Calculated properties

SrAcAlO4 [I4mm] was studied in DFT-r2SCAN, where its volume per atom equals 13 Å³ per atom.
KCo2Se2 [I4/mmm] was studied in r2SCAN+rVV10, where its volume per atom equals 20 Å³ per atom.
SrMg2In2 [I4/mmm] was studied in r2SCAN+rVV10, where its volume per atom equals 28 Å³ per atom.
Within DFT-r2SCAN, SrCa2Rh [Pnma] is found to have a volume per atom of 32 Å³ per atom.
ZnIn2SeS3 [P21/m] was studied in DFT-r2SCAN, where its volume per atom equals 25 Å³ per atom.
Within DFT-PBEsol, LaSbS [I4/mmm] is found to have a volume per atom of 26 Å³ per atom.
Within DFT-r2SCAN, Ga6PbSi4 [R-3c] is found to have a volume per atom of 19 Å³ per atom.
When BaCdS2 (Pnma) is measured, the volume is 26.38 Å³/atom (diffraction). Within DFT-r2SCAN, BaCdS2 [Pnma] is found to have a volume per atom of 27 Å³ per atom.